Simulation summary

| compound | symmetry | measured | theory | result |
|---|---|---|---|---|
| Ti₄MnCo₃ | No. 123 | - | r2SCAN meta-GGA | CIELAB lightness L* 78; CIE 1976 a* coordinate 1; CIELAB b* -3; C* 3 |
| V₃Pd₅ | No. 65 | - | r2SCAN meta-GGA | nearest-neighbour V–Pd distance 2.65 Å |
| Y₄PtZn₂Al | No. 166 | - | r2SCAN meta-GGA | 4d orbital population per Y atom (occupied states) 2.3; normalized first moment of the occupied Y 4d projected density of states about EF -2.17 eV; 5d orbital population per Pt atom (occupied states) 9.0; normalized first moment of the occupied Pt 5d projected density of states about EF -3.59 eV; 3d orbital population per Zn atom (occupied states) 9.9; normalized first moment of the occupied Zn 3d projected density of states about EF -7.40 eV |
| Sr₂Rh₄ZnAs₃ | No. 115 | - | r2SCAN meta-GGA | real permittivity ε′ at 633 nm -0.47; ε2 at 633 nm 15 |
| Sc₃Au₄Ga₄ | No. 71 | - | r2SCAN meta-GGA | imaginary part of the dielectric constant due to interband transitions at 3 eV 15; imaginary part of the dielectric constant due to interband transitions at 5 eV 8.3 |
| ordered ZnSe₀.₇₅S₀.₂₅ | No. 160 | - | GW (G0W0@r²SCAN) | computed bandgap 2.8 eV |
| IrPTe | No. 198 | - | r2SCAN meta-GGA | volume per atom 19 Å3/atom |
| CaMnOS | No. 36 | - | r2SCAN meta-GGA | net spin moment 0.0 Bohr magnetons per atom |
| CaY₂Zn | No. 99 | - | r2SCAN meta-GGA | zz component of the Ca electric-field-gradient tensor in its principal axis system -1.72 ×10²¹ V/m²; asymmetry parameter of the electric field gradient at Ca 0.00; modulus of the calcium nuclear quadrupole coupling e²Qq/h 1.70 MHz; highest Ca NQR frequency 0.363 MHz; zz component of the Zn electric-field-gradient tensor in its principal axis system -0.69 ×10²¹ V/m²; asymmetry parameter of the electric field gradient at Zn 0.00 |
| La₃Au₃In₈ | No. 12 | - | r2SCAN meta-GGA | 5d-projected local density of states at the Fermi level per eV per lanthanum atom 0.73; 4f-projected local density of states at the Fermi level per eV per lanthanum atom 0.092; 5d-projected local density of states at the Fermi level per eV per gold atom 0.094; 5s-projected local density of states at the Fermi level per eV per indium atom 0.072; 5p-projected local density of states at the Fermi level per eV per indium atom 0.23 |
| CaSnO₃ | No. 15 | CaSnO3 (Pnma): band gap = 4.6 eV (powder, diffuse reflectance) | r2SCAN meta-GGA | r2SCAN Eg w/o SOC 3.05 eV |
| Ag2B2SeS3 | C2 | - | r²SCAN shifted to the HSE06 gap | zero-frequency electronic refractive index 2.67; high-frequency relative permittivity 7.11; 589 nm refractive index 2.83; double refraction at long wavelengths 0.187; Δn(589 nm) 0.231; Abbe number 13 |